First-principles data

[DFT-PBEsol] ilmenite-type CaPbO3 (R-3, #148) (remark: without LO-TO splitting): maximum zone-center phonon frequency (no LO-TO splitting) = 536 cm-1
[PET-OMAD-S (machine-learned potential)] ordered In0.75Ga0.125Al0.125P (R3m, #160) (remark: without LO-TO splitting): maximum zone-center phonon frequency (no LO-TO splitting) = 427 cm-1
[DFT-PBEsol] VMnAl2 (F-43m, #216) (remark: without LO-TO splitting): maximum zone-center phonon frequency (no LO-TO splitting) = 423 cm-1
[DFT-PBEsol] Mn3Ir (Pm-3n, #223) (remark: not the ground state; without LO-TO splitting): maximum zone-center phonon frequency (no LO-TO splitting) = 309 cm-1
[MACE-MPA-0 (machine-learned potential)] ZrRu2Sn (Fm-3m, #225) (remark: without LO-TO splitting): maximum zone-center phonon frequency (no LO-TO splitting) = 211 cm-1
[DFT-PBEsol] KCaSb (P63/mmc) (remark: without LO-TO splitting): maximum zone-center phonon frequency (no LO-TO splitting) = 175 cm-1
[DFT-HSE06] Ba2RuTlO6 (Fm-3m, #225) (remark: not the ground state; without LO-TO splitting): maximum zone-center phonon frequency (no LO-TO splitting) = 772 cm-1
[SevenNet-0 (machine-learned potential)] hexagonal MnCoGe, +1.5% uniaxial strain along [11-20] (remark: without LO-TO splitting): maximum zone-center phonon frequency (no LO-TO splitting) = 251 cm-1
[DFT-HSE06] hexagonal close-packed Ti, -0.5% uniaxial strain along [11-20] (remark: without LO-TO splitting): maximum zone-center phonon frequency (no LO-TO splitting) = 177 cm-1
[rev-vdW-DF2] InBr2I (C2/m) (remark: without LO-TO splitting): maximum zone-center phonon frequency (no LO-TO splitting) = 157 cm-1
[MACE-MPA-0 (machine-learned potential)] BaLaNO (R3m, #160), +1.5% biaxial strain in the (10-10) plane (remark: without LO-TO splitting): maximum zone-center phonon frequency (no LO-TO splitting) = 404 cm-1
[DFT-HSE06] wolframite NiWO4, +0.75% biaxial strain in the (010) plane (remark: not the ground state; without LO-TO splitting): maximum zone-center phonon frequency (no LO-TO splitting) = 909 cm-1; vs lab value: unstrained NiWO4 (P2/c): highest zone-centre phonon 887 cm⁻¹ (powder, Raman scattering)
[DFT-PBEsol] BaScCuTe3 (Cmcm, #63) (remark: without LO-TO splitting): maximum zone-center phonon frequency (no LO-TO splitting) = 215 cm-1
[WC] BaAg3Pb (I4mm, #107) (remark: without LO-TO splitting): maximum zone-center phonon frequency (no LO-TO splitting) = 165 cm-1
[DFT-PBEsol] ordered SrZn0.5Cd0.5OS (Cm, #8) (remark: without LO-TO splitting): maximum zone-center phonon frequency (no LO-TO splitting) = 518 cm-1
[DFT-PBEsol] BaSrHf2O6 (R3) (remark: without LO-TO splitting): maximum zone-center phonon frequency (no LO-TO splitting) = 663 cm-1
[PET-OMAD-S+D3(BJ) (machine-learned potential)] Ca2GeI6 (R-3m), on the lattice of Sr2GeI6 (remark: without LO-TO splitting): maximum zone-center phonon frequency (no LO-TO splitting) = 219 cm-1
[HISS] TiGe (P63/mmc) (remark: without LO-TO splitting): maximum zone-center phonon frequency (no LO-TO splitting) = 326 cm-1
[rVV10] Sn2O3 (C2/m, #12), +2% biaxial strain in the (001) plane (remark: without LO-TO splitting): maximum zone-center phonon frequency (no LO-TO splitting) = 607 cm-1
[DFT-PBEsol] Mn3Ge (I4/mmm, #139) (remark: not the ground state; without LO-TO splitting): maximum zone-center phonon frequency (no LO-TO splitting) = 319 cm-1
[MACE-MPA-0 (machine-learned potential)] Cs2AgI (R3m, #160) (remark: without LO-TO splitting): maximum zone-center phonon frequency (no LO-TO splitting) = 62 cm-1
[DFT-PBEsol] MoNi6Zn (P4/mmm, #123), on the lattice of MoPd6Zn (remark: without LO-TO splitting): maximum zone-center phonon frequency (no LO-TO splitting) = 186 cm-1
[DFT-r2SCAN] Zr4SnGe (Imma) (remark: without LO-TO splitting): maximum zone-center phonon frequency (no LO-TO splitting) = 252 cm-1
[DFT-PBEsol] Sc4TiVNi6 (C2/m), at 10 GPa (remark: without LO-TO splitting): maximum zone-center phonon frequency (no LO-TO splitting) = 307 cm-1